Computed values

HSE06+D3 predicts that B2 Cl3 I3 in #174 (at 1 GPa) has a lattice constant a of 6.758 Å, a lattice constant c of 6.629 Å, a density of 3.222 g/cm³, a mean distance to the nearest neighbour of 1.917 Å, a shortest distance from Cl to its first shell of neighbours of 1.733 Å and a longest distance from Cl to its first shell of neighbours of 1.733 Å.

In experiments on TiSi2 (Fddd) at ambient pressure, the density is 4.1 g/cm³. In experiments on TiSi2 (P6422), a = 4.71, c = 6.53 Å (film, convergent-beam electron diffraction with pattern matching). DFT (r2SCAN) gives C40 TiSi₂ in #180 (at 4.5 GPa) a lattice constant a of 4.658 Å, a lattice constant c of 6.509 Å, a density of 4.237 g/cm³, a mean distance to the nearest neighbour of 2.542 Å, a shortest distance from Ti to its first shell of neighbours of 2.563 Å and a longest distance from Ti to its first shell of neighbours of 2.729 Å.

DFT (r2SCAN) gives Al5 As6 In2 Sb1 in #160 (-0.75% uniaxial strain along [1-100]) a lattice constant a of 4.117 Å, a lattice constant c of 71.55 Å, a density of 4.418 g/cm³, a mean distance to the nearest neighbour of 2.501 Å, a shortest distance from Sb to its first shell of neighbours of 2.645 Å and a longest distance from Sb to its first shell of neighbours of 2.702 Å.

DFT (r2SCAN) gives Au1 Ga6 La1 in #123 (-3% biaxial strain in the (001) plane) a lattice constant a of 4.380 Å, a lattice constant c of 7.957 Å, a density of 8.203 g/cm³, a mean distance to the nearest neighbour of 2.634 Å, a shortest distance from La to its first shell of neighbours of 3.327 Å and a longest distance from La to its first shell of neighbours of 3.367 Å.

DFT-PBEsol predicts that Ti4TaCrC4 in P3m1 has a lattice constant a of 3.037 Å, a lattice constant c of 14.63 Å, a density of 6.712 g/cm³ and a mean distance to the nearest neighbour of 2.067 Å.

DFT (r2SCAN) gives Ba3Nb2TiO9 in P-3m1 (at 10 GPa) a lattice constant a of 5.657 Å, a lattice constant c of 6.932 Å, a density of 6.826 g/cm³, a mean distance to the nearest neighbour of 2.160 Å, a shortest distance from O to its first shell of neighbours of 1.986 Å and a longest distance from O to its first shell of neighbours of 2.020 Å.

r2SCAN+rVV10 gives Cl6 Mn1 Ni1 in #162 a lattice constant a of 6.002 Å, a lattice constant c of 5.746 Å, a density of 3.023 g/cm³ and a mean distance to the nearest neighbour of 2.286 Å.

DFT (r2SCAN) predicts that SnPt3Te8 in P2/m (-1.5% biaxial strain in the (010) plane) has a lattice constant a of 6.943 Å, a lattice constant b of 4.099 Å, a lattice constant c of 11.50 Å, a density of 8.754 g/cm³, a mean distance to the nearest neighbour of 2.721 Å and a shortest distance from Sn to its first shell of neighbours of 2.891 Å.

As measured, B (R-3m) has a = 4.908, c = 12.567 Å (α-rhombohedral). As measured, B (phase not stated) has a density of 2.34 g/cm³ (298 K). DFT (r2SCAN) gives α-B in R-3m a lattice constant a of 4.900 Å, a lattice constant c of 12.52 Å, a density of 2.483 g/cm³ and a mean distance to the nearest neighbour of 1.720 Å.

In the lab, GdOCl (P4/nmm) shows a = 3.95, c = 6.672 Å (PbFCl type). DFT-PBEsol predicts that GdOCl in P4/nmm has a lattice constant a of 3.903 Å, a lattice constant c of 6.642 Å, a density of 6.851 g/cm³, a mean distance to the nearest neighbour of 2.517 Å, a shortest distance from Cl to its first shell of neighbours of 3.022 Å and a longest distance from Cl to its first shell of neighbours of 3.903 Å.

DFT (r2SCAN) gives Co1 Ga1 Ru1 Zr1 in #216 a lattice constant a of 6.146 Å, a density of 9.182 g/cm³ and a mean distance to the nearest neighbour of 2.661 Å.

In experiments on unstrained ZnSe (wurtzite, P63mc), a = 3.996, c = 6.55 Å and the density is 5.28 g/cm³. hybrid DFT (HSE06) predicts that wurtzite ZnSe in #186 (-1.5% uniaxial strain along [1-100]) has a lattice constant a of 3.987 Å, a lattice constant c of 6.621 Å, a density of 5.203 g/cm³, a mean distance to the nearest neighbour of 2.456 Å, a shortest distance from Zn to its first shell of neighbours of 2.456 Å and a longest distance from Zn to its first shell of neighbours of 2.471 Å.

DFT (r2SCAN) gives Co1 Ni4 Pt1 W6 in #38 (-1.5% biaxial strain in the (100) plane) a lattice constant a of 2.682 Å, a lattice constant b of 5.223 Å, a lattice constant c of 22.53 Å, a density of 16.75 g/cm³, a mean distance to the nearest neighbour of 2.589 Å and a shortest distance from Pt to its first shell of neighbours of 2.611 Å.

In experiments on MgSiP2 (I-42d), a = 5.72, c = 10.12 Å (chalcopyrite, 298 K) and the density is 2.29 g/cm³ (chalcopyrite, from lattice constants). hybrid DFT (HSE06) predicts that chalcopyrite MgSiP₂ in #122 has a lattice constant a of 5.711 Å, a lattice constant c of 10.16 Å, a density of 2.290 g/cm³, a mean distance to the nearest neighbour of 2.320 Å, a shortest distance from Si to its first shell of neighbours of 2.247 Å and a longest distance from Si to its first shell of neighbours of 2.247 Å.

DFT (r2SCAN) predicts that La4 Pd3 Rh1 in #2 (-1% biaxial strain in the (001) plane) has a lattice constant a of 7.383 Å, a lattice constant b of 7.399 Å, a lattice constant c of 8.025 Å, a density of 8.134 g/cm³, a mean distance to the nearest neighbour of 2.954 Å and a shortest distance from La to its first shell of neighbours of 2.928 Å.

In experiments on unstrained MnAl (τ (L1_0), P4/mmm), the density is 5.2 g/cm³. In experiments on unstrained MnAl (τ, tetragonally distorted CsCl type, P4/mmm), a = 2.77, c = 3.54 Å. DFT-PBEsol gives MnAl in P4/mmm (-1.5% uniaxial strain along [110]) a lattice constant a of 2.714 Å, a lattice constant c of 3.451 Å, a density of 5.352 g/cm³, a mean distance to the nearest neighbour of 2.569 Å, a shortest distance from Mn to its first shell of neighbours of 2.569 Å and a longest distance from Mn to its first shell of neighbours of 2.714 Å.

DFT (r2SCAN) gives Ca2 Ni2 O5 in #123 (+1.2% biaxial strain in the (110) plane) a lattice constant a of 3.678 Å, a lattice constant c of 7.466 Å, a density of 4.564 g/cm³, a mean distance to the nearest neighbour of 2.004 Å, a shortest distance from Ni to its first shell of neighbours of 1.861 Å and a longest distance from Ni to its first shell of neighbours of 1.883 Å.

DFT-PBEsol gives Fe3 Ta2 Zr1 in #123 a lattice constant a of 3.042 Å, a lattice constant c of 9.317 Å, a density of 11.96 g/cm³, a mean distance to the nearest neighbour of 2.613 Å, a shortest distance from Fe to its first shell of neighbours of 2.572 Å and a longest distance from Fe to its first shell of neighbours of 3.042 Å.

In the lab, Sr3GeO (Pnma) shows a = 7.15, b = 10.1, c = 7.13 Å (X-ray diffraction, on the paper's own axes). DFT (r2SCAN) gives antiperovskite Sr₃GeO in #62 a lattice constant a of 7.165 Å, a lattice constant b of 10.12 Å, a lattice constant c of 7.141 Å, a density of 4.506 g/cm³, a mean distance to the nearest neighbour of 2.692 Å and a shortest distance from Ge to its first shell of neighbours of 3.188 Å.

DFT (r2SCAN) gives B1 Ni6 Sc2 in #225 a lattice constant a of 7.510 Å, a density of 7.101 g/cm³, a mean distance to the nearest neighbour of 2.117 Å, a shortest distance from Sc to its first shell of neighbours of 2.657 Å and a longest distance from Sc to its first shell of neighbours of 2.657 Å.

rev-vdW-DF2 predicts that HfZrVSe6 in R3 has a lattice constant a of 6.289 Å, a lattice constant c of 18.25 Å, a density of 6.332 g/cm³ and a mean distance to the nearest neighbour of 2.579 Å.

DFT (r2SCAN) predicts that In5N4P in R3m has a lattice constant a of 3.638 Å, a lattice constant c of 45.48 Å, a density of 6.316 g/cm³, a mean distance to the nearest neighbour of 2.198 Å, a shortest distance from N to its first shell of neighbours of 2.146 Å and a longest distance from N to its first shell of neighbours of 2.211 Å.

DFT (r2SCAN) gives Ba1 Bi1 O6 P1 in #149 a lattice constant a of 5.157 Å, a lattice constant c of 5.720 Å, a density of 5.967 g/cm³ and a mean distance to the nearest neighbour of 1.881 Å.

DFT-PBEsol gives Co3 Pt2 in #164 a lattice constant a of 2.631 Å, a lattice constant c of 21.13 Å, a density of 14.86 g/cm³, a mean distance to the nearest neighbour of 2.502 Å, a shortest distance from Pt to its first shell of neighbours of 2.607 Å and a longest distance from Pt to its first shell of neighbours of 2.885 Å.